Bismuth replacing lithium in α-lithium oxide (1/32 substitution) was studied in HSE06 hybrid DFT, where its calculated largest energy gap near the Fermi level equals 2.448 eV and its calculated gap between the highest occupied and lowest unoccupied levels equals 2.448 eV. Measurements on undoped Li2O (Fm-3m) find a band gap of 8.0 eV.
Thallium replacing aluminum (site 2 of 3) in triclinic In2GaAl3As6 (space group #1) (1/12 substitution) was studied in DD-PBE0, where its calculated largest energy gap near the Fermi level equals 1.124 eV and its calculated gap between the highest occupied and lowest unoccupied levels equals 1.124 eV.
Aluminum replacing zinc (site 1 of 2) in triclinic Mg2Hg3Zn2Te7 (space group #1) (1/4 substitution) was studied in HSE06 hybrid DFT, where its calculated largest energy gap near the Fermi level equals 1.135 eV and its calculated gap between the highest occupied and lowest unoccupied levels equals 0.000 eV.
Within HSE06 hybrid DFT, tellurium replacing sulfur (site 1 of 3) in wurtz-stannite Ag2CdSiS4 (6.25% Te substitution) is found to have a calculated largest energy gap near the Fermi level of 1.812 eV and a calculated gap between the highest occupied and lowest unoccupied levels of 1.812 eV. Experiment gives undoped Ag2CdSiS4 (Pmn21) a band gap of 2.56 eV (powder, diffuse reflectance).
A neutral indium interstitial in tetragonal In4AlSb5 (space group #82) (simulation box of 40 atoms) was studied in HSE06 hybrid DFT (remark: doubtful: the k-mesh, or the interpolation on it, may be too coarse), where its calculated largest energy gap near the Fermi level equals 0.696 eV.
Within DD-r²SCANH, SrNiTeO6 (space group P312) is found to have a calculated largest energy gap near the Fermi level of 4.006 eV and a calculated gap between the highest occupied and lowest unoccupied levels of 4.006 eV.
21R-silicon carbide was studied in DFT-LDA, where its calculated largest energy gap near the Fermi level equals 1.798 eV and its calculated gap between the highest occupied and lowest unoccupied levels equals 1.798 eV. In the lab, it shows a band gap of 2.85 eV (21R, indirect, exciton energy gap (exciton binding energy not added), low temperature, optical absorption and luminescence).
In substituting for Zn in ZnAs2 (space group P43212) (1 in 16) was studied in DFT-LDA, where its calculated largest energy gap near the Fermi level equals 0.730 eV and its calculated gap between the highest occupied and lowest unoccupied levels equals 0.000 eV. In experiments on undoped ZnAs2 (P21/c), the band gap is 0.9 eV (298 K).
monoclinic Cu2SiS3 (space group #9) was studied in r²SCAN50, where its calculated largest energy gap near the Fermi level equals 5.557 eV and its calculated gap between the highest occupied and lowest unoccupied levels equals 5.557 eV. Experiment gives it a band gap of 2.56 eV (powder).
Within DFT-LDA, bismuth replacing cadmium (site 2 of 2) in tetragonal Cd2GeSiP4 (space group #82) (1/10 substitution) is found to have a calculated largest energy gap near the Fermi level of 0.524 eV and a calculated gap between the highest occupied and lowest unoccupied levels of 0.000 eV.
Lanthanum replacing strontium in trigonal BaSrS2O8 (space group #164) (25% La substitution) was studied in r2SCAN meta-GGA, where its calculated largest energy gap near the Fermi level equals 4.831 eV and its calculated gap between the highest occupied and lowest unoccupied levels equals 0.368 eV.
Cu3AsS4 (space group Pmn21) was studied in AK13, where its calculated largest energy gap near the Fermi level equals 1.337 eV and its calculated gap between the highest occupied and lowest unoccupied levels equals 0.269 eV. In experiments on it, the band gap is 1.24 eV.
Within HSE06 hybrid DFT, triclinic BaAgF5 (space group #2) is found to have a calculated largest energy gap near the Fermi level of 4.295 eV and a calculated gap between the highest occupied and lowest unoccupied levels of 3.621 eV.
rock-salt indium nitride (space group #225) was studied in B1WC, where its calculated largest energy gap near the Fermi level equals 0.929 eV and its calculated gap between the highest occupied and lowest unoccupied levels equals 0.929 eV. When InN (P63mc) is measured, the band gap is 0.72 eV.
Gadolinium replacing strontium (4-fold site) in orthorhombic SrHfO3 (strontium hafnate) (space group #63) (1/8 substitution) was studied in DFT (PBEsol), where its calculated largest energy gap near the Fermi level equals 3.910 eV and its calculated gap between the highest occupied and lowest unoccupied levels equals 0.000 eV. In experiments on undoped SrHfO3 (cubic perovskite, Pm-3m), the band gap is 6.1 eV.
Within HSE06 hybrid DFT, a neutral P vacancy (site 1 of 4) in InGa3P3As (space group Cm) (32-atom cell) is found to have a calculated largest energy gap near the Fermi level of 1.084 eV and a calculated gap between the highest occupied and lowest unoccupied levels of 0.000 eV.